Computed values

Crystal & Symmetry & Case & Method & Result & measured \\
\hline
tetragonal TaMo2 & I4/mmm & at the lattice parameters of WMo2 & PET-OMAD-S (machine-learned potential) & bulk modulus 269 GPa & - \\
ZrNi2Sn & Fm-3m & - & PBEsol & volume 15 Å³/atom & volume = 15.45 Å³/atom (diffraction) \\
hexagonal TiTaN2 & P-6m2 & - & PBEsol & elastic Debye temperature 631.1 K & - \\
B1 lead monosulfide & - & at p = 3 GPa & PBEsol & lattice constant a 5.812 Å; density 8.094 g/cm³; mean distance to the nearest neighbour 2.906 Å; shortest distance from S to its first shell of neighbours 2.906 Å; longest distance from S to its first shell of neighbours 2.906 Å; change in volume -4.531 % & PbS (Fm-3m) at ambient pressure: a = 5.93 Å (powder X-ray diffraction), density = 7.597 g/cm³ \\
tetragonal NbWRhAl & P4mm & - & LDA & density of states within about 0.2 eV of the Fermi level 0.769 states/eV per atom; mean Fermi velocity 2.965 10⁵ m/s & - \\
rocksalt sodium fluoride & Fm-3m & - & r²SCAN & calculated band gap 7.2 eV & band gap = 11.5 eV \\
tetragonal RuCu2 & I4/mmm & - & PET-OMat-S (machine-learned potential) & volume 13 Å³/atom & - \\
delafossite AgInO2 & R-3m & +1.2% biaxial strain in the (0001) plane & PBEsol & lowest optical phonon at the zone centre (negative if imaginary) 85.22 cm⁻¹; mean lattice thermal conductivity at 300 K 17.80 W/(m K); lattice thermal conductivity across the c axis at 300 K 15.30 W/(m K); lattice thermal conductivity along the c axis at 300 K 22.80 W/(m K); mean lattice thermal conductivity at 300 K with a single isotope of each element 17.88 W/(m K) & - \\
tetragonal ZrNb2CN2 & I4/mmm & - & PBEsol & bulk modulus 294 GPa & - \\
cubic SrF2 & Fm-3m & -1.5% biaxial strain in the (110) plane & HSE06@PBE & calculated band gap 9.2 eV & - \\
alpha-tungsten monocarbide & - & at p = 7.5 GPa & PBEsol & lowest optical phonon at the zone centre (negative if imaginary) 614.9 cm⁻¹; resistivity from phonons at 300 K (in the basal plane) 10.08 μΩ cm; resistivity from phonons at 300 K (along c) 10.27 μΩ cm; electron-phonon coupling constant λ 0.151; electrons' mean free path at 300 K 26.74 nm & WC (P-6m2) at ambient pressure: resistivity = 19.2 μΩ cm (printed as conductivity); WC (WC type, P-6m2) at ambient pressure: resistivity = 19.2 μΩ cm \\
TiSiC2 & P-4m2 & -3% biaxial strain in the (110) plane & PBEsol & lattice constant a 3.178 Å; lattice constant c 8.951 Å; density 3.679 g/cm³; mean distance to the nearest neighbour 1.922 Å; shortest distance from Si to its first shell of neighbours 1.883 Å; longest distance from Si to its first shell of neighbours 1.909 Å & - \\
cubic Sr3CaTe4 & Pm-3m & - & PET-OMAD-S (machine-learned potential) & formation energy -1.7 eV/atom & - \\
BaPb2As2 & P-3m1 & - & PET-OMAD-S (machine-learned potential) & shear modulus (Hill average) 10.09 GPa; Young's modulus (Hill average) 27.52 GPa; elastic constant C11 54.62 GPa; elastic constant C12 46.49 GPa; elastic constant C13 21.95 GPa; elastic constant C33 35.94 GPa & - \\
TaTi2C3 & P-3m1 & on the lattice of ZrTi2C3 & r²SCAN & calculated band gap 0.0 eV & - \\
tetragonal InAlP2 & P-4m2 & under biaxial strain of +0.8% in the (100) plane & PBE & electron effective mass 0.32 m_e & - \\